First-principles data

Task: estimate the PET-OMAD-S (machine-learned potential) result for Al$_6$P$_5$As [Cm].
Answer: E$_f$ -0.54 eV/atom

Task: estimate the LDA result for NiCoSi$_4$ [R$\bar{3}$m] (remark: doubtful: it includes the strain energy of another functional's geometry).
Answer: E$_f$ -0.58 eV/atom

Task: estimate the PBEsol result for Al$_3$GaN$_4$ [Pm] (biaxially strained by +1.5% in the (001) plane).
Answer: volume 10.9 Å³ per atom

Task: estimate the PBE result for NiPtSi$_2$ [Pmn2$_1$] (+2.25% shear deformation between [010] and [100]).
Answer: density of states within about 0.2 eV of the Fermi energy 0.294 states/eV per atom, ΔE vs. the undeformed cell 1.718 meV/atom and shear stress τ 1.763 GPa

As measured, unstrained GeTe (rhombohedral, R3m) has a highest zone-centre phonon of 122 cm⁻¹ (A1 mode, Raman).
Q: What does PBEsol give for α-GeTe [R3m] (+1.5% biaxial strain in the (0001) plane, other dimensions held) (remark: without LO-TO splitting)?
A: The highest Γ-point phonon frequency is 122 cm^-1.

When Sb (amorphous) at ambient pressure is measured, the band gap is 0.1 eV.
Q: What does LDA+SOC give for simple cubic antimony (1 GPa)?
A: The calculated energy band gap is 0.00 eV.

Task: estimate the PBE+U result for Ni$_2$Sc$_2$Sr$_4$O$_9$ [Fmmm].
Answer: net magnetization 0.00 μB/atom

Task: estimate the r²SCAN result for ScIn$_5$N$_6$ [P31m] (in the In$_5$AlN$_6$ lattice).
Answer: Debye temperature from elastic constants 372.8 K

Task: estimate the SevenNet-l3i5 (machine-learned potential) result for Cd$_2$AuPtGe$_2$ [R$\bar{3}$m].
Answer: C44 7.37 GPa

Experimentally, unstrained PtO2 (α, P-3m1) has a highest zone-centre phonon of 560 cm⁻¹ (Eg, highest of Raman-active modes only, Raman scattering).
Task: estimate the LDA result for CdI2-type platinum dioxide (biaxially strained by +1.2% in the (0001) plane) (remark: without LO-TO splitting).
Answer: highest Γ-point phonon frequency 565 cm^-1

Task: estimate the PET-OMat-S (machine-learned potential) result for Ru$_2$SrBaO$_6$ [Imm2] (+2.25% shear deformation between [001] and [100]).
Answer: ΔE vs. the undeformed cell 0.659 meV/atom and shear stress τ 1.125 GPa

Experiment gives CuAl2 (I4/mcm) at ambient pressure a volume of 14.96 Å³/atom (diffraction).
Task: estimate the PBEsol result for khatyrkite (CuAl$_2$) (3 GPa).
Answer: volume 14.1 Å³ per atom

Task: estimate the PET-MAD-S 1.6 (machine-learned potential) result for half-Heusler SnAuMg [F$\bar{4}$3m] (1.5 GPa) (remark: without LO-TO splitting).
Answer: highest Γ-point phonon frequency 222 cm^-1

Q: What does PBE give for AlTaO$_4$ (aluminum tantalate) [I$\bar{4}$m2]?
A: The E$_f$ is -2.88 eV/atom.

Q: What does PBE0 give for Sc$_3$InN$_4$ [Cmmm]?
A: The calculated minimum direct band gap is 2.578 eV.

Task: estimate the revPBE result for Zn$_2$Na [P6/mmm].
Answer: bulk modulus 37 GPa

When InP (F-43m) is measured, the volume is 25.03 Å³/atom (diffraction).
Task: estimate the LDA result for wurtzite InP [P63mc].
Answer: volume 24.7 Å³ per atom

Q: What does PBE give for LaBiAl2O6 [R32] (-3% biaxial strain in the (0001) plane)?
A: The ε$_{zz}$ (z normal to the (0001) plane) is 1.600 %.

Task: estimate the LDA result for γ-molybdenum monocarbide [P$\bar{6}$m2].
Answer: density of states within about 0.2 eV of the Fermi energy 0.209 states/eV per atom and average Fermi velocity 5.757 10⁵ m/s

Q: What does MACE-MPA-0 (machine-learned potential) give for VTiO$_4$ [I$\bar{4}$m2] (-3% (110) biaxial strain, out-of-plane dimension fixed)?
A: The ΔE vs. the undeformed cell is 24.90 meV/atom and the ⟨σ$_∥$⟩ (tension positive) is -12.24 GPa.

In experiments on GaPO4 (P3121), the volume is 12.60 Å³/atom (173 K, diffraction).
Q: What does LDA give for quartz-type gallium phosphate?
A: The volume is 12.3 Å³ per atom.

Q: What does optB88-vdW give for 1T-titanium diselenide [P$\bar{3}$m1] (1.5 GPa) (remark: without LO-TO splitting)?
A: The highest Γ-point phonon frequency is 289 cm^-1.

Task: estimate the r²SCAN result for SiGe$_9$ [Imm2].
Answer: density 5.029 g/cm3, mean nearest-neighbour distance 2.434 angstrom, lattice parameter along the a axis 3.996 angstrom, cell length b 19.96 angstrom, c-axis lattice parameter 5.644 angstrom and avg. NN distance at the Si site (4 neighbors) 2.411 angstrom

Task: estimate the optB86b-vdW result for HfN (hafnium nitride) [P6$_3$/mmc].
Answer: density of states within about 0.2 eV of the Fermi energy 0.260 states/eV per atom and average Fermi velocity 4.999 10⁵ m/s